Computed values

| crystal | symmetry | case | method | remark | result | expt. |
|---|---|---|---|---|---|---|
| CaB2ZrO6 | R-3c | - | LDA | - | volume 11 Å³/atom | - |
| TiW2Ru | Immm | - | HSE06 | - | formation energy -0.2 eV/atom | - |
| Ca2PbS3 | P-3m1 | - | HSE06 | - | volume 24 Å³/atom | - |
| Sr2CuSi | R3m | - | HISS | - | computed band gap 0.0 eV | - |
| scandium oxysulfide (Sc2O2S) | P-3m1 | - | PBEsol0 | - | computed band gap 3.9 eV | - |
| LiTlGeF6 | P312 | - | LC-ωPBE | - | elastic constant C33 45.07 GPa; elastic constant C44 10.05 GPa; Poisson's ratio (Hill average) 0.313; longitudinal speed of sound in a polycrystal 3.057 km/s; transverse speed of sound in a polycrystal 1.595 km/s; elastic Debye temperature 210.5 K | - |
| Mg3Ir2RhSn3 | P-62m | - | HSE12s+SOC | - | volume 18 Å³/atom | - |
| Ca2Ir2GaSi | P4mm | - | HSE06 | - | volume 20 Å³/atom | - |
| Na4ZnAs2 | R-3m | -2.4% (0001) biaxial strain, out-of-plane dimension fixed | PET-MAD-S 1.6 (machine-learned potential) | - | lowest optical phonon at the zone centre (negative if imaginary) 37.45 cm⁻¹ | - |
| GeSi5C5Sn | P3m1 | - | PBEsol | - | volume 13 Å³/atom | - |
| Pd3Sn | Pmmn | - | rev-vdW-DF2 | - | density of states within about 0.2 eV of the Fermi level 0.376 states/eV per atom | - |
| TiTaCo2Si2 | Amm2 | - | r2SCAN | - | density of states within about 0.2 eV of the Fermi level 0.649 states/eV per atom | - |
| InAl2B2N5 | Imm2 | uniaxial strain ε = -1.5% along [001] | PBEsol | without LO-TO splitting | highest zone-center phonon 938 cm-1 | - |
| tetra-auricupride (AuCu) | - | uniaxial strain ε = +1% along [100] | PBEsol | - | volume 14 Å³/atom | unstrained AuCu (P4/mmm): volume = 14.39 Å³/atom (diffraction) |
| Cs2KCo3Se6 | C2/m | biaxial ε_∥ = -1.2%, (100) plane | AM05 | - | computed band gap 0.5 eV | - |
| lithium indium telluride (LiInTe2) | R-3m | - | r2SCAN | doubtful: the gap is so narrow that the bands may be crossed or inverted | computed smallest direct gap 0.361 eV | LiInTe2 (chalcopyrite, I-42d): band gap = 1.46 eV |
| ScInSe2 | Amm2 | on the lattice of PrInSe2 | HSE06 | - | computed band gap 0.0 eV | - |
| Cd2Zn3O5 | R3m | - | r2SCAN | - | lowest optical phonon at the zone centre (negative if imaginary) 25.60 cm⁻¹; mean lattice thermal conductivity at 300 K 6.898 W/(m K); lattice thermal conductivity across the c axis at 300 K 8.711 W/(m K); mean lattice thermal conductivity at 300 K with a single isotope of each element 7.145 W/(m K) | - |
| CoCuPd8 | Cmmm | 9 GPa | PBEsol+DMFT | - | largest lasting moment of a d shell in the paramagnet 1.908 μB; largest instantaneous moment of a d shell 2.020 μB | - |
| Zr3Co4Ge4 | Immm | biaxial ε_∥ = -0.8%, (001) plane | HSE06 | - | computed band gap 0.0 eV | - |
| LaO2 | Immm | - | HSE06+BSE | doubtful | binding energy of the lowest direct exciton 1.403 eV; energy of the lowest bright exciton 3.405 eV; refractive index at 589 nm with excitons 1.986 | - |
| Sc3Si | P63/mmc | - | PBEsol | without LO-TO splitting | highest zone-center phonon 290 cm-1 | - |
| LaFeC | P4/nmm | - | r2SCAN | - | lattice constant a 3.440 Å; lattice constant c 8.709 Å; density 6.665 g/cm³; mean distance to the nearest neighbour 2.261 Å; mean distance from La to its 13 nearest neighbours 3.129 Å | - |
| PNO2F6 | C2/m | 2 GPa | r2SCAN+D3(BJ) | - | lowest optical phonon at the zone centre (negative if imaginary) 57.84 cm⁻¹ | - |